{"compound": "CoPdO2 delafossite", "method": "r2SCAN meta-GGA", "average volume per atom [Å^3/atom]": 10}
{"compound": "A15 V3Sn", "method": "HSEsol", "average volume per atom [Å^3/atom]": 16, "experimental value": "volume 14.99 Å³/atom (diffraction)"}